First-principles data

| Crystal | Symmetry | System | Theory | Result | experimental value |
|---|---|---|---|---|---|
| CIN | R3m | at 4 GPa | HSE12 | computed smallest direct gap 5.710 eV | - |
| LaAuSO2 | P21 | -3.6% biaxial strain in the (001) plane, other dimensions held | SCAN | computed smallest direct gap 1.923 eV | - |
| wurtzite zinc telluride | - | +4.5% [0001] uniaxial strain | r2SCAN+D3(BJ) | computed smallest direct gap 1.605 eV | ZnTe (P63mc): band gap = 2.3 eV (nanostructure, micro-photoluminescence of single nanowires at room temperature) |
| CaMg5Se6 | C2/m | -1% biaxial strain in the (100) plane | PBE0 | computed smallest direct gap 4.091 eV | - |
| Cs2VOF5 | I4mm | - | DD-RSH-CAM+SOC | computed smallest direct gap 8.682 eV | - |
| SrCaAu2P2 | P-3m1 | - | M05-2X | computed smallest direct gap 2.092 eV | - |
| Rb2AsF5 | I4mm | - | DFT-HSE06 | computed smallest direct gap 6.511 eV | - |
| Mg3N2 | P63/mmc | -0.75% biaxial strain in the (0001) plane | HSE12 | computed smallest direct gap 2.990 eV; energy relative to the unstrained cell 1.344 meV/atom; mean in-plane stress, positive in tension -2.353 GPa | unstrained Mg3N2 (anti-bixbyite, Ia-3): band gap = 2.8 eV |
| K2HgTe | Fm-3m | - | AM05+SOC | computed smallest direct gap 1.558 eV | - |
| InAl5N4As2 | R3 | biaxially strained by +2.4% in the (0001) plane, cell otherwise fixed | DFT-r2SCAN | computed smallest direct gap 1.787 eV | - |
| tritin tetroxide (Sn3O4) | P2_1/c | (100) in-plane biaxial strain of +1.2% | rSCAN | computed smallest direct gap 2.464 eV | - |
| magnesium sulphate (MgSO4) | I-4 | - | DFT-HSE06 | computed smallest direct gap 7.383 eV | - |
| MgZn3O4 | P3m1 | - | DFT-HSE06 | computed smallest direct gap 2.918 eV | Mg0.25Zn0.75O (alloy, wurtzite, P63mc): band gap = 3.8 eV (film, 300 K, optical absorption) |
| silver aluminium selenide (AgAlSe2) | P3m1 | - | DSH | computed smallest direct gap 2.206 eV | AgAlSe2 (I-42d): band gap = 2.55 eV |
| Cd2HfSnO6 | R3 | - | TM | computed smallest direct gap 1.993 eV | - |
| CdZn3Se3Te | P3m1 | +0.75% [11-20] uniaxial strain | B1WC | computed smallest direct gap 0.651 eV | - |